Simulation summary

r2SCAN gives TiMoSi2 (space group P-6m2) a formation energy of -0.33 eV atom⁻¹.

PET-OMat-S (machine-learned potential) predicts that ordered Mg0.5Zn0.5Se (space group Pmc21) (superlattice, 1/1 stacking) has a formation energy of -0.97 eV atom⁻¹.

WC predicts that GaInN3Sc (space group Imm2) (remark: doubtful: it includes the strain energy of another functional's geometry) has a formation energy of -0.81 eV atom⁻¹.

PET-OMat-S (machine-learned potential) gives BiLiMg (space group P4/nmm) a formation energy of -0.35 eV atom⁻¹.

LDA gives CuNiRh (space group Imm2) (remark: doubtful: it includes the strain energy of another functional's geometry) a formation energy of 0.11 eV atom⁻¹.

PBEsol gives CoFe4NiPt2 (space group Pmmm) (superlattice, 1/1 stacking) (remark: doubtful) a formation energy of -0.09 eV atom⁻¹.

PET-OMAD-S (machine-learned potential) predicts that NbTi5 (space group Cm) has a formation energy of 0.04 eV atom⁻¹.

SevenNet-l3i5 (machine-learned potential) predicts that Au2KNaO2Rb4 (space group P4/mmm) (superlattice, 1/1 stacking) has a formation energy of -0.74 eV atom⁻¹.

PET-OMat-S (machine-learned potential) gives CdHg2S4Zn (space group P3m1) (superlattice, 1/1 stacking) a formation energy of -0.40 eV atom⁻¹.

LDA predicts that ThBi3 (space group Pm-3m) (remark: doubtful: it includes the strain energy of another functional's geometry) has a formation energy of -0.38 eV atom⁻¹.

MACE-MPA-0 (machine-learned potential) predicts that CaSb2 (calcium diantimonide) (space group Cmcm) has a formation energy of -0.61 eV atom⁻¹.

PBEsol gives CHfNZr (space group Pm) (superlattice, 2/2 stacking) (remark: doubtful: it includes the strain energy of another functional's geometry) a formation energy of -1.53 eV atom⁻¹.

RPBE predicts that Ge2NbSi2TaTi2 (space group Pmm2) (superlattice, 1/1 stacking) (remark: doubtful: it includes the strain energy of another functional's geometry) has a formation energy of -0.31 eV atom⁻¹.

optB86b-vdW predicts that CoCu2Pt2RuTi2 (space group Pmmm) (superlattice, 2/2 stacking) (remark: doubtful: it includes the strain energy of another functional's geometry) has a formation energy of -0.49 eV atom⁻¹.

r2SCAN gives IrNiPtCu3 (space group P3m1) (1 + 1 superlattice) (remark: doubtful: it includes the strain energy of another functional's geometry) a formation energy of 0.01 eV atom⁻¹.

SCAN predicts that As3Ga2In4Sb3 (space group P-4m2) (superlattice, 1/1 stacking) (remark: doubtful: it includes the strain energy of another functional's geometry) has a formation energy of -0.22 eV atom⁻¹.

PBEsol predicts that YTaO4 (yttrium tantalate) (space group I-4m2) (remark: doubtful: it includes the strain energy of another functional's geometry) has a formation energy of -3.32 eV atom⁻¹. When YTaO4 (M' monoclinic, P2/c) is measured, the formation enthalpy is -2067 kJ/mol (powder, 298 K, oxide melt solution calorimetry with literature oxide enthalpies).

PET-OMAD-S (machine-learned potential) gives MoReW6 (space group P2/m) (superlattice, 2/2 stacking) a formation energy of 0.02 eV atom⁻¹.

PBEsol predicts that Ti2AlBi (space group Pmma) (remark: doubtful: it includes the strain energy of another functional's geometry) has a formation energy of -0.10 eV atom⁻¹.

PBE predicts that VNbO4 (space group I-4m2) (remark: doubtful: it includes the strain energy of another functional's geometry) has a formation energy of -2.43 eV atom⁻¹.

PBE gives TaNbC2 (space group P-3m1) a formation energy of -0.57 eV atom⁻¹.

PBEsol predicts that BiLiO6Ti2 (space group R3) has a formation energy of -2.51 eV atom⁻¹.

PBEsol predicts that CoRh (space group P4/mmm) (superlattice, 1/1 stacking) (remark: doubtful: it includes the strain energy of another functional's geometry) has a formation energy of 0.10 eV atom⁻¹.

r2SCAN+D3(BJ) predicts that an ultrathin sheet of ordered In0.5Ga0.5Se (remark: doubtful: it includes the strain energy of another functional's geometry) has a formation energy of -0.59 eV atom⁻¹.